Relaxed structures from a DFT study of Ni on As's site in As2Se3 (P21/c)

They can include metastable forms and reference structures, such as a clean host or a free molecule. Learned potentials proposed many of the starting structures, and made any amorphous part.

A periodic cell (As47NiSe72, charge +3), relaxed in r2SCAN+rVV10:
120
Lattice="0.1042 9.9959 12.0943 -0.1042 9.9959 -12.0943 -12.9675 9.9959 -0.0064" pbc="T T T"
Se -2.394 11.969 -10.643
Se -6.4 15.93 -10.288
As -11.343 17.979 -9.287
As -3.734 13.01 -8.905
Se -4.36 10.874 -7.922
Se -13.03 20.759 -7.929
Se -12.726 16.935 -7.57
Se -8.418 16.976 -7.564
Se -6.409 13.822 -7.219
Se -2.159 13.633 -7.123
As -1.715 11.41 -6.313
As -5.849 11.717 -6.207
As -10.229 21.722 -6.179
As -11.311 18.141 -5.982
As -7.059 18.237 -5.962
As -2.706 8.167 -5.949
Se -2.103 6.139 -4.861
Se -10.695 16.104 -4.903
Se -1.996 16.11 -4.92
Se -6.422 16.206 -4.87
Se -8.913 12.978 -4.647
Se -4.458 13.14 -4.472
Se -0.642 12.782 -4.295
Se -12.854 19.013 -4.304
Se -4.201 9.12 -4.248
Se -8.587 19.06 -4.242
Se -4.183 19.087 -4.232
As -0.286 16.743 -3.337
As -0.495 6.942 -3.23
As -4.812 7.031 -3.202
As -9.162 16.949 -3.219
As -4.884 17.025 -3.207
Ni -2.633 12.4 -3.086
As -10.291 11.933 -2.906
As -10.124 21.942 -2.875
As -5.873 21.956 -2.88
As -6.067 12.158 -2.848
Se -0.659 11.503 -2.291
Se -10.889 24.056 -1.951
Se -2.132 4.068 -1.885
Se -10.888 14.025 -1.864
Se -6.66 14.212 -1.812
Se -2.464 14.527 -1.823
Se -1.879 8.004 -1.518
Se -6.212 8.064 -1.487
Se -4.055 11.592 -1.472
Se -10.584 17.993 -1.522
Se -6.28 18.05 -1.483
Se -1.967 17.147 -1.416
Se -8.657 11.177 -1.261
Se -0.046 1.118 -1.234
Se -8.592 21.211 -1.185
Se -4.309 21.175 -1.202
As -12.547 23.273 -0.415
As -3.661 3.247 -0.171
As -12.397 13.154 -0.141
As -8.181 13.225 -0.126
As -7.918 23.266 -0.138
As -3.78 13.584 0.014
As -4.795 6.819 0.086
As -0.496 6.762 0.086
As -9.205 16.784 0.107
As -4.95 16.781 0.14
As -9.112 26.729 0.1
As -0.365 16.441 0.336
Se -4.16 8.867 1.143
Se -12.862 18.843 1.079
Se -11.216 22.031 1.148
Se -12.851 28.647 1.09
Se -8.514 8.802 1.151
Se -8.567 18.838 1.164
Se -4.148 18.781 1.17
Se -6.687 12.03 1.42
Se -2.338 12.168 1.374
Se -6.51 22.016 1.445
Se -10.987 11.925 1.46
Se -2.017 5.932 1.816
Se -10.722 15.963 1.838
Se -6.439 15.94 1.86
Se -10.586 25.859 1.852
Se -2.037 15.785 1.979
As -6.924 8.033 2.812
As -2.585 8.051 2.813
As -11.293 18.101 2.795
As -7.008 18.063 2.845
As -2.619 17.967 2.854
As -12.503 22.975 3.08
As -12.4 12.934 3.189
As -8.045 13.025 3.192
As -3.745 13.032 3.229
As -7.873 23.026 3.199
Se -0.054 10.85 4.084
Se -4.299 10.877 4.148
Se -8.641 10.897 4.18
Se -8.408 20.91 4.243
Se -12.676 17.047 4.536
Se -3.967 7.005 4.559
Se -4.056 16.982 4.565
Se -8.385 17.052 4.588
Se -10.783 23.707 4.644
Se -6.444 13.79 4.84
Se -10.876 13.751 4.882
Se -2.131 13.755 4.868
As -10.124 21.711 5.809
As -5.793 11.728 5.891
As -1.502 11.674 5.877
As -2.565 8.206 6.164
As -6.952 18.25 6.173
As -11.303 18.264 6.162
Se -10.624 16.19 7.177
Se -6.271 16.214 7.223
Se -0.066 12.897 7.448
Se -8.685 12.966 7.474
Se -4.388 12.972 7.47
Se -8.481 19.088 7.892
Se -12.801 19 7.983
As -9.041 16.965 8.877
As -1.5 11.939 9.19
Se -6.338 14.092 10.212
Se -10.479 17.906 10.612

A periodic cell (As47NiSe72, charge -3), relaxed in r2SCAN+rVV10:
120
Lattice="0.1042 9.9959 12.0943 -0.1042 9.9959 -12.0943 -12.9675 9.9959 -0.0064" pbc="T T T"
Se -2.494 12.031 -10.558
Se -6.456 15.934 -10.24
As -11.492 18.045 -9.266
As -3.896 13.019 -8.807
Se -4.56 10.903 -7.868
Se -0.178 10.912 -7.662
Se -12.808 16.982 -7.487
Se -8.432 17.04 -7.511
Se -6.749 13.821 -7.249
Se -2.346 13.767 -7.123
As -6.089 11.799 -6.179
As -10.309 21.803 -6.122
As -2.745 8.216 -5.911
As -11.404 18.24 -5.923
As -7.015 18.258 -5.917
As -1.717 11.805 -5.829
Se -10.68 16.203 -4.864
Se -6.323 16.227 -4.86
Se -2.205 16.264 -4.907
Se -2.098 6.17 -4.838
Se -4.603 13.026 -4.662
Se -8.858 13.024 -4.477
Se -8.906 23.015 -4.549
Se -4.243 19.216 -4.254
Se -4.304 9.047 -4.234
Se -0.502 13.054 -4.242
Se -12.896 19.075 -4.19
Se -8.533 19.101 -4.193
As -0.491 6.949 -3.197
As -4.891 6.956 -3.186
As -9.116 16.984 -3.194
As -4.746 17.089 -3.207
As -0.682 16.894 -3.148
As -10.438 22.008 -2.857
As -5.669 11.928 -2.81
As -10.268 12.011 -2.778
As -6.025 22.002 -2.804
Ni -1.509 12.777 -1.951
Se -2.267 4.119 -1.768
Se -3.529 11.233 -1.786
Se -2.144 14.977 -1.814
Se -10.922 24.115 -1.846
Se -6.248 13.983 -1.688
Se -10.86 14.108 -1.739
Se -1.885 7.934 -1.461
Se -6.278 8.002 -1.472
Se -10.527 17.972 -1.463
Se -6.199 18.038 -1.465
Se -1.936 18.204 -1.481
Se -0.024 11.059 -1.268
Se -8.681 11.195 -1.154
Se -8.837 21.17 -1.202
Se -0.088 1.221 -1.109
Se -4.441 21.215 -1.14
As -12.672 23.151 -0.369
As -3.111 12.988 -0.226
As -3.79 3.258 -0.059
As -7.932 13.21 -0.114
As -8.239 23.201 -0.109
As -12.394 13.253 -0.034
As -0.702 16.695 0.025
As -4.867 6.786 0.119
As -4.758 16.828 0.135
As -9.257 26.736 0.144
As -0.476 6.762 0.157
As -9.126 16.754 0.151
Se -4.184 8.868 1.087
Se -8.571 8.794 1.186
Se -12.731 18.828 1.151
Se -8.498 18.81 1.205
Se -0.004 18.82 1.241
Se -4.195 18.873 1.256
Se -6.638 11.94 1.52
Se -6.802 22.008 1.492
Se -11.036 12.007 1.562
Se -10.843 21.934 1.617
Se -2.126 11.712 1.659
Se -6.304 15.925 1.827
Se -2.157 15.916 1.819
Se -10.789 25.906 1.83
Se -2.034 5.974 1.86
Se -10.638 15.896 1.865
As -6.962 8.055 2.835
As -2.626 8.121 2.797
As -11.246 18.015 2.878
As -6.932 18.007 2.872
As -2.59 18.038 2.881
As -3.631 12.896 3.152
As -8.06 12.982 3.207
As -8.282 22.949 3.203
As -12.281 22.951 3.163
As -12.472 12.968 3.32
Se -8.685 10.903 4.254
Se -4.336 10.873 4.276
Se -8.688 20.86 4.34
Se -12.883 20.906 4.354
Se -4.01 7.115 4.529
Se -12.711 17.021 4.559
Se -8.355 16.974 4.578
Se -4.028 16.987 4.594
Se -6.463 13.807 4.83
Se -10.833 13.828 4.884
Se -2.182 13.778 4.876
Se -10.799 23.821 4.928
As -5.868 11.784 5.95
As -1.477 11.773 5.999
As -10.198 21.794 6.025
As -2.587 8.364 6.136
As -6.985 18.206 6.196
As -11.363 18.298 6.191
Se -10.744 16.224 7.251
Se -6.361 16.152 7.255
Se -4.503 13.024 7.568
Se -0.141 13.073 7.604
Se -12.889 19.159 7.815
Se -8.5 19.068 7.905
As -9.163 16.962 8.906
As -1.532 12.016 9.307
Se -6.546 14.094 10.31
Se -10.538 17.993 10.644

A periodic cell (As47NiSe72, charge -2, atomic moments summing to 1 μB), relaxed in r2SCAN+rVV10:
120
Lattice="0.1042 9.9959 12.0943 -0.1042 9.9959 -12.0943 -12.9675 9.9959 -0.0064" pbc="T T T"
Se -2.467 12.027 -10.648
Se -6.45 15.945 -10.263
As -11.442 18.066 -9.268
As -3.857 13.022 -8.893
Se -4.508 10.896 -7.943
Se -13.015 20.819 -7.93
Se -12.805 17.018 -7.522
Se -8.448 17.031 -7.533
Se -6.669 13.819 -7.28
Se -2.277 13.745 -7.242
As -6.014 11.769 -6.237
As -10.324 21.774 -6.191
As -1.58 11.738 -6.037
As -2.72 8.262 -5.925
As -7.042 18.244 -5.928
As -11.415 18.268 -5.936
Se -2.101 6.203 -4.86
Se -10.731 16.214 -4.889
Se -6.38 16.193 -4.877
Se -2.122 16.191 -4.883
Se -4.549 12.994 -4.706
Se -8.838 12.977 -4.588
Se -8.944 22.983 -4.581
Se -0.279 12.959 -4.531
Se -4.259 9.11 -4.228
Se -12.924 19.11 -4.208
Se -8.56 19.092 -4.212
Se -4.26 19.114 -4.227
As -4.85 7 -3.2
As -0.513 6.984 -3.207
As -9.16 16.976 -3.218
As -4.809 16.994 -3.204
As -0.584 16.996 -3.19
As -5.699 11.937 -2.876
As -10.248 11.978 -2.87
As -10.421 21.991 -2.852
As -6.013 21.992 -2.859
Ni -1.608 12.324 -2.739
Se -10.834 14.1 -1.881
Se -2.253 4.111 -1.849
Se -6.371 14.01 -1.83
Se -10.891 24.107 -1.823
Se -3.618 11.38 -1.649
Se -6.258 8.026 -1.488
Se -1.918 7.979 -1.478
Se -2.036 14.405 -1.536
Se -10.558 17.982 -1.484
Se -6.227 17.99 -1.478
Se -1.935 18.107 -1.485
Se -0.117 11.199 -1.267
Se -0.063 1.224 -1.188
Se -8.672 11.18 -1.229
Se -8.788 21.176 -1.221
Se -4.429 21.208 -1.199
As -7.976 13.208 -0.171
As -8.16 23.218 -0.158
As -3.771 3.256 -0.132
As -12.342 13.264 -0.147
As -3.56 13.283 -0.12
As -12.456 23.133 -0.137
As -4.853 6.804 0.101
As -0.524 6.775 0.128
As -9.161 16.748 0.115
As -0.6 16.739 0.074
As -4.801 16.779 0.122
As -9.213 26.732 0.132
Se -4.189 8.874 1.109
Se -12.802 18.833 1.139
Se -8.558 8.806 1.164
Se -8.511 18.799 1.17
Se -4.209 18.84 1.196
Se -12.913 28.82 1.181
Se -10.944 12.02 1.406
Se -6.639 11.958 1.447
Se -6.726 22.009 1.436
Se -2.247 11.972 1.517
Se -10.964 21.944 1.502
Se -2.054 5.959 1.847
Se -10.677 15.902 1.831
Se -6.332 15.903 1.825
Se -2.099 15.939 1.821
Se -10.736 25.913 1.831
As -6.967 8.06 2.825
As -2.643 8.093 2.811
As -11.282 18.021 2.835
As -6.943 18.007 2.837
As -2.609 18.066 2.85
As -12.396 12.933 3.178
As -8.066 12.983 3.167
As -3.709 12.992 3.173
As -12.356 22.989 3.173
As -8.143 23.005 3.154
Se -8.657 10.888 4.204
Se -4.332 10.9 4.217
Se 0.003 10.906 4.244
Se -8.672 20.891 4.197
Se -4.042 7.062 4.535
Se -12.699 17.003 4.548
Se -8.35 16.987 4.561
Se -4.015 17.028 4.575
Se -10.785 13.8 4.78
Se -6.497 13.805 4.824
Se -2.185 13.807 4.87
Se -10.81 23.799 4.869
As -5.874 11.767 5.907
As -1.528 11.768 5.933
As -10.168 21.757 5.925
As -2.638 8.256 6.153
As -11.299 18.213 6.157
As -6.971 18.227 6.165
Se -10.692 16.161 7.23
Se -6.307 16.188 7.229
Se -4.49 13.002 7.514
Se -0.134 13.007 7.527
Se -12.809 19.091 7.864
Se -8.499 19.055 7.877
As -9.11 16.941 8.889
As -1.537 11.994 9.25
Se -6.507 14.1 10.244
Se -10.489 17.977 10.616

A periodic cell (As47NiSe72, atomic moments summing to 0.9 μB), relaxed in r2SCAN+rVV10:
120
Lattice="0.1042 9.9959 12.0943 -0.1042 9.9959 -12.0943 -12.9675 9.9959 -0.0064" pbc="T T T"
Se -2.441 12.028 -10.607
Se -6.426 15.915 -10.26
As -11.353 18.013 -9.246
As -3.847 13.02 -8.873
Se -4.473 10.888 -7.934
Se -0.11 10.901 -7.807
Se -12.761 16.996 -7.525
Se -8.417 16.994 -7.526
Se -6.628 13.804 -7.232
Se -2.315 13.76 -7.144
As -5.972 11.736 -6.22
As -10.273 21.759 -6.166
As -1.659 11.713 -6.056
As -2.694 8.231 -5.93
As -11.365 18.224 -5.925
As -7.025 18.22 -5.921
Se -2.07 6.188 -4.859
Se -10.702 16.174 -4.877
Se -6.355 16.182 -4.859
Se -2.057 16.211 -4.865
Se -4.501 12.95 -4.63
Se -8.864 12.955 -4.579
Se -8.877 22.982 -4.571
Se -0.38 12.947 -4.4
Se -4.24 9.094 -4.233
Se -12.869 19.084 -4.207
Se -8.539 19.074 -4.205
Se -4.235 19.119 -4.215
As -4.823 6.989 -3.202
As -0.482 6.966 -3.204
As -9.134 16.958 -3.208
As -4.784 16.997 -3.201
As -0.499 17.01 -3.189
As -10.319 21.984 -2.859
As -5.754 11.91 -2.841
As -10.28 11.963 -2.849
Ni -1.871 12.257 -2.763
As -5.97 21.974 -2.841
Se -10.9 24.095 -1.86
Se -2.227 4.105 -1.839
Se -6.396 13.991 -1.832
Se -10.838 14.082 -1.832
Se -2.331 14.343 -1.774
Se -6.223 8.024 -1.484
Se -1.904 7.964 -1.489
Se -3.718 11.322 -1.527
Se -10.54 17.982 -1.489
Se -6.212 17.981 -1.476
Se -1.883 18.072 -1.471
Se -0.288 11.247 -1.358
Se -0.072 1.208 -1.162
Se -8.701 11.163 -1.2
Se -8.745 21.187 -1.193
Se -4.391 21.202 -1.173
As -8.001 13.189 -0.154
As -12.493 23.211 -0.22
As -3.738 3.258 -0.117
As -12.378 13.252 -0.121
As -3.656 13.307 -0.083
As -8.091 23.232 -0.137
As -4.827 6.792 0.11
As -0.504 6.773 0.126
As -9.157 16.753 0.119
As -4.812 16.768 0.13
As -0.511 16.787 0.113
As -9.16 26.743 0.123
Se -4.18 8.852 1.142
Se -12.823 18.845 1.123
Se -8.51 8.799 1.179
Se -8.492 18.799 1.169
Se -4.175 18.815 1.189
Se -12.815 28.817 1.188
Se -11.077 21.987 1.396
Se -11.013 12.014 1.497
Se -6.646 11.955 1.465
Se -2.262 12.053 1.507
Se -6.68 22.007 1.457
Se -10.685 15.929 1.839
Se -6.331 15.901 1.838
Se -2.014 15.92 1.839
Se -10.687 25.893 1.829
Se -2.03 5.952 1.85
As -6.926 8.027 2.84
As -2.608 8.082 2.827
As -6.932 18.012 2.843
As -2.594 18.032 2.848
As -11.263 18.06 2.816
As -12.414 13.01 3.244
As -8.053 12.994 3.18
As -3.721 13.035 3.212
As -12.417 23.013 3.166
As -8.088 23.005 3.184
Se -8.659 10.895 4.207
Se -4.309 10.911 4.206
Se -0.023 10.909 4.204
Se -8.654 20.887 4.195
Se -12.666 17.036 4.544
Se -3.994 7.042 4.559
Se -8.344 16.996 4.563
Se -3.994 17.007 4.571
Se -6.494 13.793 4.847
Se -10.814 23.788 4.825
Se -10.806 13.805 4.869
Se -2.177 13.818 4.894
As -5.839 11.752 5.917
As -1.519 11.765 5.934
As -10.176 21.75 5.906
As -2.606 8.267 6.17
As -11.264 18.246 6.155
As -6.949 18.227 6.16
Se -10.639 16.194 7.22
Se -6.281 16.188 7.221
Se -4.463 12.992 7.524
Se -0.121 12.996 7.532
Se -12.764 19.116 7.877
Se -8.459 19.077 7.879
As -9.054 16.963 8.883
As -1.531 11.983 9.255
Se -6.461 14.094 10.25
Se -10.44 17.988 10.616

A periodic cell (As47NiSe72, charge +2, atomic moments summing to 0.7 μB), relaxed in r2SCAN+rVV10:
120
Lattice="0.1042 9.9959 12.0943 -0.1042 9.9959 -12.0943 -12.9675 9.9959 -0.0064" pbc="T T T"
Se -2.426 11.971 -10.652
Se -6.424 15.924 -10.273
As -11.361 18.02 -9.265
As -3.822 12.99 -8.936
Se -4.47 10.855 -7.985
Se -13.029 20.807 -7.911
Se -12.745 16.985 -7.541
Se -8.432 16.994 -7.549
Se -2.278 13.659 -7.171
Se -6.474 13.796 -7.209
As -1.71 11.512 -6.253
As -5.853 11.698 -6.212
As -10.246 21.739 -6.199
As -2.702 8.184 -5.938
As -11.347 18.201 -5.935
As -7.045 18.228 -5.948
Se -2.096 6.142 -4.869
Se -10.701 16.142 -4.906
Se -1.982 16.088 -4.924
Se -6.41 16.183 -4.876
Se -8.904 12.971 -4.631
Se -4.354 13.003 -4.505
Se -0.553 12.686 -4.409
Se -4.209 9.098 -4.227
Se -12.882 19.035 -4.23
Se -8.553 19.06 -4.219
Se -4.166 19.054 -4.216
As -0.298 16.759 -3.324
As -0.5 6.924 -3.222
As -4.824 6.998 -3.206
As -9.157 16.946 -3.219
As -4.859 16.977 -3.212
Ni -2.365 12.325 -3.003
As -10.29 11.944 -2.896
As -5.926 12.063 -2.855
As -10.214 21.954 -2.889
As -5.933 21.951 -2.875
Se -2.183 4.062 -1.881
Se -10.888 14.04 -1.865
Se -6.549 14.134 -1.851
Se -10.94 24.053 -1.925
Se -0.582 11.437 -1.78
Se -2.356 14.444 -1.824
Se -1.908 7.944 -1.507
Se -6.212 8.039 -1.483
Se -3.932 11.527 -1.474
Se -10.576 17.981 -1.516
Se -6.252 18 -1.484
Se -1.946 17.219 -1.44
Se -8.667 11.176 -1.254
Se -0.059 1.136 -1.224
Se -8.672 21.202 -1.2
Se -4.365 21.164 -1.206
As -12.585 23.239 -0.341
As -3.705 3.228 -0.168
As -8.111 13.223 -0.164
As -12.402 13.176 -0.143
As -8.012 23.251 -0.141
As -3.715 13.521 -0.012
As -0.506 6.733 0.098
As -4.812 6.789 0.098
As -4.914 16.748 0.143
As -9.19 16.768 0.103
As -9.137 26.735 0.115
As -0.352 16.502 0.313
Se -4.163 8.839 1.146
Se -12.866 18.824 1.072
Se -12.863 28.697 1.113
Se -8.515 8.806 1.155
Se -8.538 18.821 1.152
Se -4.139 18.766 1.16
Se -11.204 21.97 1.226
Se -6.665 12.021 1.415
Se -2.32 12.13 1.419
Se -6.603 22.003 1.444
Se -10.993 11.962 1.459
Se -2.022 5.917 1.834
Se -10.706 15.96 1.838
Se -6.418 15.925 1.861
Se -10.614 25.889 1.875
Se -2 15.803 1.969
As -6.932 8.034 2.822
As -2.587 8.041 2.822
As -11.289 18.101 2.786
As -6.987 18.053 2.841
As -2.603 17.975 2.853
As -12.473 22.975 3.093
As -12.405 12.958 3.196
As -8.041 13.023 3.174
As -3.748 13.032 3.233
As -7.95 23.014 3.206
Se -0.058 10.866 4.121
Se -8.642 10.903 4.169
Se -4.312 10.882 4.162
Se -8.521 20.898 4.221
Se -12.659 17.042 4.532
Se -3.97 6.998 4.565
Se -8.381 17.049 4.577
Se -4.037 16.986 4.567
Se -10.815 23.734 4.707
Se -6.455 13.788 4.834
Se -10.854 13.779 4.864
Se -2.159 13.765 4.884
As -10.16 21.726 5.843
As -5.819 11.73 5.895
As -1.521 11.69 5.895
As -2.552 8.186 6.171
As -6.958 18.249 6.173
As -11.29 18.262 6.164
Se -10.609 16.187 7.176
Se -6.291 16.203 7.217
Se -0.095 12.916 7.471
Se -8.734 12.981 7.485
Se -4.428 12.97 7.488
Se -8.478 19.086 7.896
Se -12.8 19.006 7.967
As -9.046 16.963 8.884
As -1.52 11.939 9.203
Se -6.409 14.079 10.219
Se -10.481 17.929 10.615

A periodic cell (As23NiSe36, charge +3), relaxed in r2SCAN+rVV10 with forces of up to 0.12 eV/Å left:
60
Lattice="0 9.9959 0 0.1042 0 12.0943 12.9675 0 0.0064" pbc="T T T"
As 9.211 3.647 0.077
As 3.758 6.788 0.171
As 7.993 6.837 0.185
As 12.574 6.465 0.396
Se 12.959 8.711 1.084
Se 1.691 1.959 1.2
Se 8.792 8.837 1.209
Se 4.348 8.862 1.209
Se 10.642 2.185 1.448
Se 6.388 2.042 1.464
Se 2.277 5.96 1.943
Se 6.502 5.981 1.898
Se 10.881 5.802 2.036
As 1.623 8.097 2.832
As 10.313 7.993 2.9
As 5.923 8.098 2.89
As 0.429 2.925 3.128
As 5.063 3.037 3.258
As 9.29 3.064 3.314
Se 12.913 0.749 4.117
Se 8.719 0.874 4.207
Se 4.556 0.909 4.292
Se 0.272 7.012 4.567
Se 8.9 7.005 4.644
Se 4.556 7.051 4.614
Se 2.128 3.667 4.72
Se 6.663 3.815 4.911
Se 10.918 3.624 5.048
As 11.313 1.371 5.794
As 2.87 1.704 5.872
As 7.221 1.702 5.929
As 10.377 8.143 6.235
As 1.674 8.199 6.184
As 5.956 8.251 6.227
Se 2.316 6.119 7.205
Se 11.037 6.064 7.241
Se 6.644 6.225 7.287
Se 4.24 2.963 7.475
Se 8.628 3.13 7.67
Se 12.464 2.732 7.849
Se 4.425 9.055 7.948
Se 8.9 9.116 7.933
Se 0.139 8.936 7.964
As 12.78 6.698 8.793
As 3.85 6.933 8.933
As 8.165 7.064 8.962
Ni 10.456 2.413 9.062
As 2.897 1.95 9.229
As 7.064 2.148 9.308
Se 12.427 1.541 9.901
Se 2.211 4.058 10.21
Se 6.458 4.215 10.321
Se 10.641 4.557 10.329
Se 2.402 7.919 10.638
Se 9.063 1.624 10.709
Se 11.084 7.119 10.709
Se 6.767 8.11 10.668
Se 4.453 1.192 10.902
As 0.52 3.286 11.727
As 4.985 3.241 12.03

A periodic cell (As23NiSe36, charge -3), relaxed in r2SCAN+rVV10 with forces of up to 0.16 eV/Å left:
60
Lattice="0 9.9959 0 0.1042 0 12.0943 12.9675 0 0.0064" pbc="T T T"
As 12.259 6.728 0.098
As 3.722 6.771 0.152
As 8.084 6.819 0.164
Se 0.033 8.843 1.157
Se 4.356 8.836 1.197
Se 8.694 8.9 1.192
Se 2.146 1.987 1.486
Se 6.316 2.003 1.476
Se 10.639 2.006 1.513
Se 2.179 5.932 1.826
Se 6.545 5.97 1.861
Se 10.768 5.956 1.887
As 1.564 8.072 2.824
As 5.931 8.085 2.865
As 10.263 8.094 2.868
As 0.726 3.015 3.075
As 4.769 2.898 3.203
As 9.224 3.022 3.222
Se 0.108 0.93 4.178
Se 8.585 0.925 4.264
Se 4.297 0.86 4.352
Se 0.202 7.03 4.568
Se 4.566 7.035 4.593
Se 8.857 7.037 4.581
Se 2.285 3.928 4.724
Se 6.389 3.847 4.832
Se 10.819 3.812 4.842
As 11.556 1.781 5.946
As 7.059 1.864 5.942
As 2.571 1.926 5.988
As 5.972 8.25 6.197
As 10.286 8.247 6.178
As 1.59 8.259 6.167
Se 2.207 6.209 7.259
Se 6.642 6.199 7.252
Se 10.913 6.18 7.294
Se 12.968 2.889 7.488
Se 4.074 3.052 7.545
Se 8.546 3.06 7.495
Se 12.932 9.175 7.783
Se 4.432 9.06 7.899
Se 8.781 9.086 7.896
Ni 0.671 1.074 8.738
As 3.805 6.953 8.913
As 8.19 6.984 8.945
As 12.432 6.968 8.982
As 2.662 1.954 9.261
As 7.224 2.068 9.285
Se 2.129 4.095 10.316
Se 6.547 4.139 10.306
Se 11.225 4.334 10.574
Se 2.44 8.008 10.633
Se 6.776 8.032 10.642
Se 11.045 8.074 10.634
Se 8.958 1.359 10.779
Se 4.401 1.186 10.877
Se 12.844 1.155 10.896
As 0.468 3.182 11.863
As 9.544 3.393 11.95
As 4.984 3.194 11.982

A periodic cell (As23NiSe36, charge -2, atomic moments summing to 0.9 μB), relaxed in r2SCAN+rVV10 with forces of up to 0.11 eV/Å left:
60
Lattice="0 9.9959 0 0.1042 0 12.0943 12.9675 0 0.0064" pbc="T T T"
As 3.716 6.734 0.126
As 8.099 6.781 0.133
As 12.292 6.77 0.079
Se 0.041 8.858 1.102
Se 4.386 8.796 1.154
Se 8.695 8.87 1.157
Se 6.269 1.931 1.427
Se 1.945 1.982 1.447
Se 10.607 2.015 1.493
Se 2.159 5.938 1.811
Se 6.573 5.924 1.843
Se 10.816 5.979 1.848
As 5.95 8.034 2.831
As 1.571 8.084 2.792
As 10.278 8.114 2.831
As 0.593 3.009 3.143
As 4.836 2.93 3.159
As 9.171 2.976 3.214
Se 4.268 0.855 4.229
Se 8.557 0.878 4.248
Se 12.977 0.916 4.193
Se 0.204 7.042 4.534
Se 4.555 7.011 4.552
Se 8.893 7.049 4.55
Se 2.276 3.845 4.706
Se 6.379 3.799 4.831
Se 10.718 3.773 4.88
As 2.707 1.835 5.904
As 7.042 1.784 5.936
As 11.519 1.798 6.011
As 1.614 8.249 6.146
As 5.962 8.214 6.165
As 10.284 8.261 6.162
Se 2.237 6.18 7.199
Se 6.649 6.172 7.216
Se 10.94 6.207 7.217
Se 13.016 3.087 7.325
Se 4.141 2.986 7.526
Se 8.497 2.97 7.515
Se 4.447 9.042 7.881
Se 0.127 9.11 7.873
Se 8.755 9.082 7.874
As 3.819 6.921 8.868
As 8.21 6.962 8.899
As 12.467 7.008 8.912
As 2.675 2.025 9.252
As 7.137 1.979 9.278
Ni 11.993 2.901 9.324
Se 2.221 4.138 10.284
Se 6.468 4.074 10.264
Se 10.696 4.398 10.453
Se 2.452 7.968 10.596
Se 6.774 7.966 10.607
Se 11.074 8.101 10.59
Se 8.823 1.271 10.827
Se 12.784 1.279 10.774
Se 4.283 1.165 10.87
As 0.541 3.157 11.893
As 4.943 3.183 11.963
As 9.301 3.314 12.013

A periodic cell (As23NiSe36, charge -2, atomic moments summing to 0.9 μB), relaxed in r2SCAN+rVV10 with forces of up to 0.13 eV/Å left:
60
Lattice="0 9.9959 0 0.1042 0 12.0943 12.9675 0 0.0064" pbc="T T T"
As 12.274 6.758 0.105
As 3.706 6.715 0.151
As 8.095 6.776 0.156
Se 0.035 8.855 1.125
Se 4.378 8.78 1.171
Se 8.681 8.868 1.175
Se 6.275 1.898 1.447
Se 1.96 1.965 1.488
Se 10.631 1.996 1.527
Se 2.139 5.922 1.829
Se 6.572 5.907 1.862
Se 10.8 5.974 1.876
As 5.943 8.018 2.848
As 1.563 8.076 2.805
As 10.272 8.12 2.846
As 4.829 2.901 3.172
As 0.624 3 3.168
As 9.182 2.958 3.238
Se 12.97 0.924 4.249
Se 4.275 0.84 4.274
Se 8.571 0.873 4.293
Se 0.194 7.039 4.551
Se 4.55 6.997 4.572
Se 8.893 7.049 4.569
Se 2.32 3.848 4.723
Se 6.386 3.783 4.837
Se 10.708 3.778 4.907
As 2.713 1.841 5.939
As 7.036 1.782 5.968
As 11.528 1.821 6.058
As 1.607 8.247 6.157
As 5.961 8.203 6.181
As 10.281 8.263 6.18
Se 2.235 6.185 7.217
Se 6.641 6.156 7.228
Se 10.942 6.211 7.236
Se 13.027 3.144 7.341
Se 8.484 2.983 7.535
Se 4.154 2.987 7.56
Se 4.44 9.027 7.895
Se 0.128 9.114 7.886
Se 8.745 9.071 7.893
As 3.817 6.911 8.892
As 8.196 6.95 8.915
As 12.468 7.017 8.931
As 2.68 2.012 9.273
As 7.17 1.964 9.315
Ni 12.172 3.002 9.449
Se 2.219 4.117 10.317
Se 6.504 4.057 10.307
Se 10.742 4.427 10.516
Se 2.446 7.954 10.62
Se 6.77 7.954 10.626
Se 11.066 8.096 10.611
Se 12.794 1.21 10.792
Se 8.903 1.257 10.819
Se 4.287 1.149 10.886
As 0.486 3.131 11.866
As 4.958 3.157 11.984
As 9.333 3.283 12.036
